Simulation summary

| formula | space group | method | volume [Å³ per atom] | measured |
|---|---|---|---|---|
| Cs2B3C13 | Cmmm | DFT-r2SCAN | 15.2 | - |
| Nb4Al4Si7C14 | P3m1 | DFT-r2SCAN | 10.9 | - |
| Cd3Al2Sn3As8 | I-43m | r2SCAN+rVV10 | 26.7 | - |
| CuAuBi3 | P21/m | r2SCAN+rVV10 | 24.8 | - |
| PtSc16Si15O56 | R-3m | DFT-r2SCAN | 9.2 | - |
| ZnGa5HfN7 | Cm | DFT-r2SCAN | 12.0 | - |
| TaNbC2 | P6_3/mmc | DFT-r2SCAN | 11.2 | - |
| Fe13O20 | P2_1/c | DFT-r2SCAN | 9.9 | - |
| spinel AgIn5S8 | - | DFT-r2SCAN | 23.0 | - |
| Li12Pt9Al26Si | P-3m1 | BEEF-vdW | 14.5 | - |
| LaPd5Hg4 | Cmmm | DFT-r2SCAN | 19.2 | - |
| Ge2ON2 | Cmc21 | r2SCAN+rVV10 | 13.6 | volume 13.68 Å³/atom (diffraction) |